HSE03 predicts that the ScGaAlN$_3$(11$\bar{2}$0) surface [P3m1, no. 156] (9.7 Å film) has an EA of 2.26 eV.
vdW-DF predicts that an As$_{\mathrm{Se}}$ center in ordered Hf$_{0.5}$Zr$_{0.5}$SSe [P$\bar{3}$m1, no. 164] (1 in 8) (remark: doubtful: it includes the strain energy of another functional's geometry) has an energy of substitution of 2.11 eV.
HSE06@PBE predicts that C [R-3] has a calculated VBM–CBM gap of 4.57 eV. In experiments on C (diamond, Fd-3m), the band gap is 5.47 eV.
WC gives Ir2Pd [I4/mmm] (under -0.8% of biaxial strain in the (001) plane) (remark: doubtful: the average over energy may be far from the value at the Fermi level itself, and can even change the other way) an average DOS within approximately ±0.4 eV of the Fermi level of 1.166 states/eV per atom.
GGA-PBE predicts that Sb substituting for Ti (site 2 of 2) in MgMnTi2O6 [R3] (1 in 8) (remark: doubtful) has an energy of substitution of 6.43 eV.
PET-MAD-S 1.6 (machine-learned potential) predicts that ordered MgSi$_{0.25}$Ge$_{0.75}$N$_2$ [P1, no. 1] has a formation energy per atom of -0.92 eV per atom.
PET-OMat-S (machine-learned potential) predicts that a V$_{\mathrm{In}}^{0}$ center (site 2 of 3) in ordered In$_{0.75}$Al$_{0.25}$N [P3m1, no. 156] (32-atom cell, from the pure elements) has a formation enthalpy of 5.79 eV.
DFT-LDA predicts that rock salt MgS [Fm$\bar{3}$m, no. 225] has an atomic volume of 17.1 Å³ per atom. In experiments on it, the volume is 17.61 Å³/atom (diffraction).
rSCAN predicts that KLiTe [P4/nmm, no. 129] (under +1.5% of biaxial strain in the (001) plane) has a calculated largest energy gap near the Fermi level of 3.118 eV and a calculated energy of the lowest unoccupied state relative to the highest occupied state of 3.118 eV.
GGA-PBE predicts that a Ga$_{\mathrm{Ti}}$ center in TiSi$_2$O$_6$ [C222, no. 21] (1 in 4) has an energy of substitution of 6.21 eV.
GGA-PBE predicts that the ZnBi(010) surface [Pbca, no. 61] (8.1 Å film) has a valence band maximum below the vacuum level of 4.31 eV.
GGA-PBEsol gives Sc$_2$GaN$_3$ [Cmc2$_1$, no. 36] a mass density of 4.473 g/cm^3, an average nearest-neighbor distance ⟨d$_{NN}$⟩ of 2.003 angstrom, an a-axis lattice constant of 10.73 angstrom, a lattice parameter b of 6.193 angstrom, a length of lattice vector c of 4.505 angstrom and a mean nearest-neighbour (NN) distance of gallium for a coordination number of 4 of 2.002 angstrom.
AM05 gives N substituting for Ge in GeSi5 [P2/m] (1 in 4) (remark: doubtful: it includes the strain energy of another functional's geometry) an energy of substitution of 1.28 eV.
PBE+D3 gives the (10-10) surface of cinnabar CdTe [P3121] (9.1 Å film) an EA of 4.18 eV. In the lab, CdTe (F-43m) shows an electron affinity of 4.5 eV (300 K).
DFT-LDA predicts that a Bi$_{\mathrm{Ge}}$ center in rhombohedral CsGeBr$_3$ (1 in 7) (remark: doubtful: it includes the strain energy of another functional's geometry) has an energy of substitution of 1.00 eV.
MACE-MPA-0 (machine-learned potential) gives TiRuO$_3$ [R3c, no. 161] an atomic volume of 10.4 Å³ per atom.
Stillinger-Weber (force field) gives ordered CdS$_{0.2}$Se$_{0.8}$ [R3m, no. 160] an elastic modulus C$_{44}$ of 30.58 GPa.
GGA-PBEsol predicts that CaCu5-type LaNi$_5$ [P6/mmm, no. 191] has an atomic volume of 13.8 Å³ per atom. As measured, it has a volume of 14.46 Å³/atom (diffraction).
RPBE gives SrSbBi [P4/nmm, no. 129] an average DOS within approximately ±0.4 eV of the Fermi level of 0.394 states/eV per atom.
GGA-PBEsol gives CoPt$_2$Cu [Pmmm, no. 47] an a-axis lattice constant of 2.707 angstrom, a lattice parameter b of 3.584 angstrom, a length of lattice vector c of 5.411 angstrom, a mass density of 16.22 g/cm^3, an average nearest-neighbor distance ⟨d$_{NN}$⟩ of 2.618 angstrom and a minimum interatomic distance of 2.614 angstrom.
r²SCAN predicts that the NaPb(110) surface [P4/mmm, no. 123] (11.9 Å film) has an average DOS within approximately ±0.2 eV of the Fermi level of 0.384 states/eV per atom.
HSE06@PBE gives a neutral Ge vacancy (4-fold site) in gamma-Ge3N4 [Fd-3m] (28-atom cell) (remark: doubtful) a calculated largest energy gap near the Fermi level of 1.280 eV.
GGA-PBEsol predicts that CoNiCuAl$_3$ [C2, no. 5] has an a-axis lattice constant of 4.091 angstrom, a lattice parameter b of 12.32 angstrom and a length of lattice vector c of 2.841 angstrom.
PBE+D3(BJ) predicts that MoSeTe [P$\bar{3}$m1, no. 164] has a calculated E$_g$ (direct) of 1.278 eV.